Computed values

crystal  space group  system  functional  E_form [eV/atom]  lab value
Bi2O(SO4)2  C2  no spin  PBE  -1.33  -
Gd3Pd4  No. 148  -  r²SCAN  -0.86  formation enthalpy = -619.5 kJ/mol (powder, direct synthesis calorimetry)
Mn3BiN  P-4m2  -  r²SCAN  -0.23  -
Sr3Ga2P4  No. 15  -  HSE06  -0.99  -
Li2Th2Co15  No. 166  -  r²SCAN  -0.02  -
HfCuSi2  No. 129  -  PBE  -0.47  -
CsEuBr3  Pnma  -  r2SCAN+rVV10  -2.23  -
YHfNbO6  No. 9  -  PBE  -3.22  -
Li6GdAg3  C2/m  -  r²SCAN  -0.12  -
EuPtN  P42/mmc  -  r²SCAN  -0.91  -
Li5SiN3  No. 12  -  PBE  -0.76  -
Ge2SiO6  No. 136  -  r²SCAN  -2.16  -
NaAu3Ga2  No. 191  -  PBE  -0.27  -
FeRh4  I4/m  -  r²SCAN  -0.07  -
tavorite-type Fe(SO4)(OH)  No. 15  -  r²SCAN  -1.45  -
Sr3Sc2O5Br2  I4/mmm  -  r2SCAN+rVV10  -3.31  -